Calculated properties

When trigonal Cr2TiW2N5 (P3m1) (+1% equibiaxial strain in (0001)) is calculated with PBEsol, the magnetic moment is 0.15 μ_B/atom.
When monoclinic MnF3 (C2/c) (++−− spin pattern) is calculated with vdW-DF-cx+U (remark: doubtful: it relaxed to a cell whose proportions differ from the given one's by over 8%), the magnetic moment is 0.00 μ_B/atom.
When cubic MgCoIrSn (F-43m) (using the MgRuIrSn cell parameters) is calculated with LDA, the magnetic moment is 0.06 μ_B/atom.
When hexagonal FeGe (P6/mmm) (uniaxially strained by +3% along [0001]) is calculated with PBEsol, the magnetic moment is 0.67 μ_B/atom. Experimentally, unstrained FeGe (cubic B20, P213) has a saturation moment per atom of 0.5 μB.
When tetragonal CrPt3 (I4/mmm) (↑↓↑↓ spin order) is calculated with PBEsol, the magnetic moment is 0.00 μ_B/atom. Experiment gives CrPt3 (Cu3Au type, Pm-3m) a saturation moment per atom of 0.545 μB (0 K, ordered state).
When cubic Cs2KVBr6 (Fm-3m) (using the Cs2KVCl6 cell parameters) is calculated with AM05, the magnetic moment is 0.20 μ_B/atom.
When MgV2O5 (Cmcm) (+1.12% shear strain between [001] and [100]) is calculated with r2SCAN, the magnetic moment is 0.25 μ_B/atom.
We ran MS-B86bl on trigonal U4ReOsAl6 (P-3m1) (+4.5% [0001] uniaxial strain, lateral dimensions fixed) and found that its magnetic moment is 0.77 μ_B/atom.
We ran AM05 on cubic TiAg (Fd-3m) and found that its magnetic moment is 0.39 μ_B/atom.
We ran r2SCAN on tetragonal CoRh4Ni2Cu (P4mm) (using the CoPt4Ni2Cu cell parameters) and found that its magnetic moment is 1.01 μ_B/atom.
We ran HSE06 on tetragonal UAsTe (P4/nmm) (+3% equibiaxial strain in (001)) and found that its magnetic moment is 0.72 μ_B/atom. Experiment gives unstrained UAsTe (I4/mmm) a saturation moment per atom of 0.43 μB (magnetization).
When tetragonal BaVCoP2 (I-4m2) (pressurized to 1.5 GPa) is calculated with r2SCAN, the magnetic moment is 0.45 μ_B/atom.
We ran PBEsol+SOC on hexagonal Y3FeIn5 (P-62m) (remark: not the ground state) and found that its magnetic moment is 0.16 μ_B/atom.
When CaReF6 (R-3) (-2.4% uniaxial strain along [0001], other dimensions held) is calculated with B1WC, the magnetic moment is 0.38 μ_B/atom.
When cubic ZrCo5 (F-43m) is calculated with HSEsol, the magnetic moment is 1.38 μ_B/atom.
When MgAgAs-type ErNiSb is calculated with r2SCAN, the magnetic moment is 1.00 μ_B/atom.
When tetragonal Fe5Ir4 (I4/mmm) (+1.2% shear, axes [110] and [001]) is calculated with PBEsol (remark: not the ground state), the magnetic moment is 0.85 μ_B/atom.
When tetragonal Pt5NiAu4 (P4/mmm) is calculated with PBEsol, the magnetic moment is 0.15 μ_B/atom.
When tetragonal Mn3N2 (I4/mmm) (uniaxially strained by +3% along [001]) is calculated with HSE06 (remark: not the ground state), the magnetic moment is 1.93 μ_B/atom.
When tetragonal Pu3Sn (P4mm) is calculated with PBEsol+SOC, the magnetic moment is 0.00 μ_B/atom.
We ran HSE06 on cubic CaVO3 (Pm-3m) and found that its magnetic moment is 0.20 μ_B/atom.
We ran LDA on Ru5Co7 (P3m1) and found that its magnetic moment is 0.73 μ_B/atom.
We ran HSE06 on rhombohedral RbCeS2 (R-3m) (+4.5% shear, axes [11-20] and [0001]) and found that its magnetic moment is 0.25 μ_B/atom.
When tetragonal Cu2MnGeS4 (I-42m) is calculated with SCAN, the magnetic moment is 0.63 μ_B/atom.
When tetragonal Ag2MnGeSe4 (I-42m) is calculated with r2SCAN, the magnetic moment is 0.62 μ_B/atom.
When tetragonal DyCuPb (P4222) is calculated with HISS (remark: doubtful: the cells may be in different spin or electronic states, so their differences needn't come from the stated change), the magnetic moment is 1.81 μ_B/atom.
When tetragonal LaTiAl2O6 (P4/mmm) (using the LaYAl2O6 cell parameters) is calculated with r2SCAN+rVV10, the magnetic moment is 0.10 μ_B/atom.
We ran BLYP+U on a two-dimensional crystal of PuI3 and found that its magnetic moment is 1.25 μ_B/atom.
We ran PBEsol on monoclinic Nb5CrN6 (C2/m) (remark: not the ground state) and found that its magnetic moment is 0.22 μ_B/atom.
We ran r2SCAN on Co2Ir (I4/mcm) and found that its magnetic moment is 1.50 μ_B/atom.
We ran PBEsol on tetragonal Ti4Ag3AuCd8 (I4/mmm) and found that its magnetic moment is 0.31 μ_B/atom.
When rhombohedral Y3Co7Pd2 (R-3m) is calculated with PBEsol, the magnetic moment is 0.67 μ_B/atom.